Simulation summary

## Ti3ZrSO7 (Cm, #8)
revPBE results
electron effective mass m*: 1.61 mₑ

## In3P2Sb(1 0 0) slab (I-4m2, #119), 4.3 Å thick layer
DFT-LDA results
valence band maximum below the vacuum level: 4.92 eV

## NbTaC (P31m, #157)
GGA-PBEsol results
electronic density of states near the Fermi level (within about 0.4 eV): 0.425 states/eV per atom

## HfSe (P-6m2), (11-20) surface, 8.7 Å film
rSCAN results
remark: doubtful: it includes the strain energy of another functional's geometry
surface energy per unit area: 1.57 J/m2

## Be2CaGe2(1 0 0) slab (P4/nmm, #129), 10.1 Å thick layer
r2SCAN+D3(BJ) results
remark: doubtful: it includes the strain energy of another functional's geometry
surface energy per unit area: 1.23 J/m2

## ordered InP0.2As0.8 (Cm, #8), neutral P_In center (site 3 of 5), periodic cell with 30 atoms
r²SCAN results
mean outward displacement of first-shell atoms from the defect site: -0.106 Å
displacement d_max of the most displaced host atom: 0.116 Å

## Co2FeMn(1 1 0) slab (P4mm, #99), 6.9 Å thick layer
r²SCAN results
remark: doubtful: it includes the strain energy of another functional's geometry
surface energy per unit area: 1.57 J/m2

## Pt3PdSr2 (R-3m, #166)
r2SCAN+rVV10 results
electronic density of states near the Fermi level (within about 0.4 eV): 0.513 states/eV per atom

## ZrCl4 (P2/c)
PBE+D3(BJ) results
a: 6.300 Å
length of lattice vector b: 7.371 Å
c: 6.195 Å
theoretical density: 2.841 g/cm³
mean distance to the closest neighbouring atom: 2.392 Å
lattice angle β of the conventional cell: 108.8 degrees
measured: a = 6.361, b = 7.407, c = 6.256 Å (X-ray diffraction, on the paper's own axes), density = 2.8 g/cm³ (298 K)

## ordered In0.5Ga0.5P0.75As0.25(11-20) slab (R3m, #160), 10.2 Å thick layer
PET-OMAD-S (machine-learned potential) results
surface energy per unit area: 0.63 J/m2

## β-AuTi3 (Pm-3n, #223), Cu_Au center, 1/8 substitution
r²SCAN results
electronic density of states near the Fermi level (within about 0.4 eV): 1.024 states/eV per atom

## AuGa (Pnma), (010) surface, 7.5 Å film
RPBE results
remark: doubtful
electronic density of states near the Fermi level (within about 0.2 eV): 0.397 states/eV per atom

## PbYPS(1 1 0) slab (P4/mmm, #123), 8.7 Å thick layer
GGA-PBE results
mean distance to the closest neighbouring atom: 2.825 Å
distance between the top and bottom atomic planes of the slab: 6.008 Å
minimum distance between any two atoms: 2.699 Å

## SiC (P3m1), Al substituting for Si (site 2 of 5), 1 in 20
DFT-LDA results
remark: doubtful: it includes the strain energy of another functional's geometry
ΔE_sub: 1.77 eV

## Ag2Na3Cl5(0 1 0) slab (Immm, #71), 11.0 Å thick layer
r²SCAN results
surface energy per unit area: 0.20 J/m2

## α-Fe(0 0 1) slab, 12.9 Å thick layer
GGA-PBEsol results
calculated VBM–CBM gap: 0.00 eV
measured: bulk Fe (Im-3m): band gap = 0 eV (a metal, no gap)

## zinc-blende GaP (F-43m), (110) surface, 7.7 Å film
rSCAN results
surface energy per unit area: 0.89 J/m2
measured: surface energy = 1.9 J/m² (zinc-blende, (110) face)

## Ga3As2Sb (P3m1, #156), Sn_Sb center, 1/4 substitution
r²SCAN results
ΔE_sub: 0.75 eV

## monoclinic HfO2(0 0 1) slab (P21/c, #14), 7.8 Å thick layer
PW91 results
remark: doubtful: it includes the strain energy of another functional's geometry
surface energy per unit area: 1.37 J/m2

## CuSrP (P63/mmc, #194), neutral V_Cu center, 24-atom supercell, referenced to the pure elements
r²SCAN results
ΔEf: 0.63 eV

## LiO4I (I41/a), sheet, 1 layer
PBEsol+D3 results
valence band maximum below the vacuum level: 8.40 eV

## ordered CdS0.2Se0.4Te0.4 (R3m, #160)
Stillinger-Weber (force field) results
c44: 24.55 GPa
νH: 0.274
longitudinal wave speed cL in a polycrystal: 3.830 km s⁻¹
speed of sound (shear waves, polycrystal): 2.136 km s⁻¹
Debye temperature from elastic constants: 229.2 K

## WMoN2 (Pmm2), (110) surface, 7.0 Å film
GGA-PBEsol results
mean distance to the closest neighbouring atom: 2.076 Å
distance between the top and bottom atomic planes of the slab: 5.851 Å
minimum distance between any two atoms: 2.023 Å

## thortveitite (Sc2Si2O7) (C2/m)
GGA-PBE results
heat of formation: -3.17 eV atom⁻¹